Calculated properties

* tetragonal Ti3Sr2BaO9 [P4/mmm, tetragonal], uniaxially strained by +3% along [110]: PET-OMat-S (machine-learned potential) volume 13 Å³ per atom
* tetragonal TaSc [P4/mmm, tetragonal]: PBE volume 20 Å³ per atom
* InAuO [P4/mmm]: PBEsol volume 17 Å³ per atom
* Cd4SnSiO8 [I-4], -0.75% uniaxial strain along [001]: PBEsol volume 14 Å³ per atom
* hexagonal In2TlLiC2 [P-6m2, hexagonal]: PBEsol volume 18 Å³ per atom
* tetragonal SnK2BrClI4 [I4mm, tetragonal]: PET-MAD-S 1.6 (machine-learned potential) volume 38 Å³ per atom
* rock-salt titanium nitride, uniaxially strained by +1% along [001]: MEAM (force field) volume 10 Å³ per atom [experiment: unstrained TiN (Fm-3m): volume = 9.49 Å³/atom (diffraction)]
* Ni3Ag3Sn2 [Pmm2]: PBEsol volume 15 Å³ per atom
* niningerite (magnesium sulfide): AM05 volume 17 Å³ per atom [experiment: volume = 17.61 Å³/atom (diffraction)]
* orthorhombic GaInN2 [Pmc2_1, orthorhombic], uniaxially strained by +0.75% along [010]: PET-MAD-S 1.6 (machine-learned potential) volume 13 Å³ per atom
* monoclinic Ga4Ni3 [C2/m, monoclinic]: PBEsol volume 14 Å³ per atom [experiment: Ga4Ni3 (Ia-3d): volume = 13.27 Å³/atom (diffraction)]
* orthorhombic Ti3NbSi2Ge2 [Pmmm, orthorhombic], uniaxially strained by +1% along [001]: PBEsol volume 15 Å³ per atom